Calculated properties

Calculations on a nanosheet of MoReS4 [C2/m] (layer count 2) with rev-vdW-DF2 yield a work function of 4.55 eV.
Calculations on ordered Cd0.5Mg0.5Al0.5Ga1.5O4 [R3m] with LDA yield an electron effective mass of 0.28 m_e.
Calculations on a (0 0 1)-oriented LiCu2F5 surface [Cmcm] (d_slab = 4.9 Å) with PBEsol yield a magnetic moment of 0.25 μB/atom.
With PBE0@PBE, we obtain for a (0 1 0)-oriented BaSeS surface [Cc] (d_slab = 9.9 Å) a computed band gap of 2.95 eV.
With LDA, we obtain for a neutral Ge vacancy in chalcopyrite ZnGeP2 [I-42d] (32-atom cell, from the pure elements) a formation energy of 4.12 eV.
Calculations on the (110) surface of CoCu2 [I4/mmm] (5.2 Å film) with PBEsol yield a work function of 4.71 eV.
Calculations on a (0 0 1)-oriented HfTiSi surface [Cmcm] (d_slab = 8.6 Å) with PBE yield a work function of 3.46 eV.
Calculations on a (1 1 0)-oriented zinc(II) oxide surface [F-43m] (d_slab = 11.3 Å) with LDA (remark: doubtful: it includes the strain energy of another functional's geometry) yield a surface energy of 1.18 J/m2.
With PBE, we obtain for chromium sulfur bromide [Pmmn] a largest spin moment on one atom of 2.801 μB. In the lab, CrSBr (Pmmn) shows an ordered moment of 3.09 μB (orthorhombic FeOCl-type, for Cr, 1.8 K, neutron powder diffraction).
With PET-OMat-S (machine-learned potential), we obtain for the (11-20) surface of hcp Ni [P63/mmc] (5.0 Å film) a surface energy of 2.41 J/m2. In experiments on Ni (Fm-3m), the mean surface energy is 2.28 J/m².
With PET-OMAD-S (machine-learned potential), we obtain for tungsten(VI) oxide [Cmcm] a shear modulus (Hill average) of 68.36 GPa, a Young's modulus (Hill average) of 180.2 GPa, a Poisson's ratio (Hill average) of 0.318, a longitudinal speed of sound in a polycrystal of 6.089 km/s, a transverse speed of sound in a polycrystal of 3.148 km/s and an elastic Debye temperature of 435.9 K. In the lab, WO3 (phase not stated) shows a Debye temperature of 380 K (1 to 55 K, calorimetric, heat capacity).
With PBE+D3, we obtain for a Zn substitutional on Ga in ordered In0.75Ga0.25Se0.5S0.5 [P3m1] (biaxial ε∥ = -3% on (0001), doping level 1/4) a computed widest gap near the Fermi level of 0.970 eV and a computed gap between filled and empty levels of 0.000 eV.
Calculations on a nanosheet of chromium(III) bromide with PBE+rVV10L+U yield an electron affinity of 4.56 eV.
Calculations on the (110) surface of AlN [Fm-3m] (17.2 Å film) with PBEsol yield a surface energy of 3.38 J/m2.
Calculations on a Sb substitutional on Ti in RbKTiCl6 [F-43m] (1 out of 4) with HSE03 yield a computed widest gap near the Fermi level of 1.679 eV, a computed gap between filled and empty levels of 0.732 eV, a net spin moment of the cell of 1 μB and a largest spin moment on one atom of 0.223 μB.
Calculations on C14 Laves phase CaLi2 [P6_3/mmc] with r2SCAN yield a formation energy of -0.02 eV/atom. Measurements on it find a formation enthalpy of -8.1 kJ/mol (by solution calorimetry).
With r2SCAN, we obtain for an O substitutional on N in CrMo3C2N2 [P-3m1] (1 out of 8) (remark: doubtful) a lattice constant a of 2.853 Å, a lattice constant c of 11.09 Å, a mean distance from the doped site to its 6 nearest neighbours of 2.258 Å and a change in volume per atom of 0.503 %.
With PW91, we obtain for a (0 1 0)-oriented AuCuSn2 surface [Imm2] (d_slab = 10.7 Å) (remark: doubtful: it includes the strain energy of another functional's geometry) a surface energy of 1.06 J/m2.
With LDA, we obtain for TiSiN2O [P2_1] a shear modulus (Hill average) of 45.70 GPa, a Young's modulus (Hill average) of 119.5 GPa and a Poisson's ratio (Hill average) of 0.308.
With HSE06@PBE, we obtain for a nanosheet of ordered SnS1.5Se0.5 [Pm] (layer count 2) an electron affinity of 5.04 eV.
With PBEsol, we obtain for a (0 0 1)-oriented Ti3CN2 surface [I4/mmm] (d_slab = 19.1 Å) a surface energy of 1.33 J/m2.
With PBEsol, we obtain for ordered WVS2.5Te1.5 [Cm] (remark: doubtful) a density of states within about 0.4 eV of the Fermi level of 0.467 states/eV per atom.
With MACE-MPA-0+D3(BJ) (machine-learned potential), we obtain for germania [P6_3/mmc] a volume of 21.2 Å³/atom. When GeO2 (P42/mnm) is measured, the volume is 9.23 Å³/atom (diffraction).
Calculations on a (1 0 0)-oriented aluminum antimonide surface [I-4m2] (d_slab = 13.7 Å) with r2SCAN yield a density of states within about 0.2 eV of the Fermi level of 0.372 states/eV per atom.